LaNiAs (space group P63/mmc)
functional: SevenNet-l3i5 (machine-learned potential)
average volume per atom: 20.8 A^3/atom

RbZnInBr6 (space group P312)
functional: DFT-HSE06
average volume per atom: 35.7 A^3/atom

Pd5Hg (space group Cmmm)
functional: DFT-r2SCAN
average volume per atom: 15.7 A^3/atom

Rb2LuGaBr6 (space group R-3)
functional: DFT-r2SCAN
average volume per atom: 36.2 A^3/atom

TaNiSi (space group F-43m), under an applied pressure of 15 GPa
functional: DFT-r2SCAN
average volume per atom: 13.9 A^3/atom

CdAlSbS (space group R3m)
functional: MACE-MPA-0+D3(BJ) (machine-learned potential)
average volume per atom: 26.7 A^3/atom

ScCu2Ga4 (space group R-3m)
functional: r2SCAN+SOC
average volume per atom: 15.7 A^3/atom

L12 VCo3
functional: WC
average volume per atom: 10.5 A^3/atom
experimental value: VCo3 (P6/mmm): volume 11.21 Å³/atom (diffraction)

MgLaCuP2 (space group P3m1), biaxially strained by -1.6% in the (11-20) plane
functional: PET-MAD-S 1.6+D3(BJ) (machine-learned potential)
average volume per atom: 19.8 A^3/atom

Ti3TeO5 (space group P31m)
functional: rVV10
average volume per atom: 16.8 A^3/atom

InNiSb (space group F-43m)
functional: DFT (LDA)
average volume per atom: 19.1 A^3/atom

Ti5Si (space group R32)
functional: DFT-HSE06
average volume per atom: 16.1 A^3/atom

In2Ga2P3As (space group Cmm2)
functional: DFT (LDA)
average volume per atom: 22.8 A^3/atom

Pt3TeS5 (space group Cm), uniaxially strained by -1.5% along [010]
functional: rVV10
average volume per atom: 20.7 A^3/atom

aluminum orthotantalate (space group F-43m)
functional: PBEsol+U
average volume per atom: 23.7 A^3/atom
experimental value: AlTaO4 (C2/m): volume 11.73 Å³/atom (diffraction)

Cr4Ga (space group I4/m)
functional: DFT-PBEsol
average volume per atom: 11.6 A^3/atom

Hf4C3N (space group Pm-3m)
functional: rev-vdW-DF2
average volume per atom: 12.2 A^3/atom

Hf6Nb2MoIn3 (space group Cmmm)
functional: DFT-PBEsol
average volume per atom: 20.0 A^3/atom

Ge5Si2C (space group P3m1), +1.5% uniaxial strain along [11-20]
functional: HISS
average volume per atom: 19.1 A^3/atom

KCuAgBiCl6 (space group R3)
functional: vdW-DF-cx
remark: doubtful: it relaxed to a cell whose proportions differ from the given one's by over 8%
average volume per atom: 27.7 A^3/atom

Li6AsSb (space group P-6m2)
functional: TM
average volume per atom: 17.2 A^3/atom

MgZn3S4 (space group Amm2)
functional: rev-vdW-DF2
average volume per atom: 21.7 A^3/atom

PbSn2ZnS4 (space group Cm)
functional: DFT-PBEsol
average volume per atom: 24.0 A^3/atom

CaCd2GeSi (space group I4mm)
functional: r2SCAN+D3(BJ)-ATM
average volume per atom: 21.8 A^3/atom

TaW5 (space group Cmmm), at 3 GPa
functional: EAM (force field)
average volume per atom: 16.0 A^3/atom

ZrGaAl2 (space group I4/mmm)
functional: DFT-PBEsol
average volume per atom: 17.2 A^3/atom

YCd (space group R-3m)
functional: PET-OMat-S (machine-learned potential)
average volume per atom: 26.4 A^3/atom
experimental value: YCd (Pm-3m): volume 25.72 Å³/atom (diffraction)

chalcopyrite BeSiN2 (space group I-42d), at 7.5 GPa
functional: DFT-r2SCAN
average volume per atom: 8.1 A^3/atom
experimental value: BeSiN2 (Pna21) at ambient pressure: volume 8.36 Å³/atom (diffraction)

TaNbTi2C2 (space group P3m1)
functional: DFT-PBEsol
average volume per atom: 13.2 A^3/atom

Ti3Mo5 (space group Amm2)
functional: r2SCAN+SOC
average volume per atom: 15.8 A^3/atom

LaFe2Si (space group R-3m)
functional: rVV10
average volume per atom: 18.7 A^3/atom

SnGe4SSe4 (space group R3m), uniaxially strained by -3% along [0001]
functional: DFT-r2SCAN
average volume per atom: 23.7 A^3/atom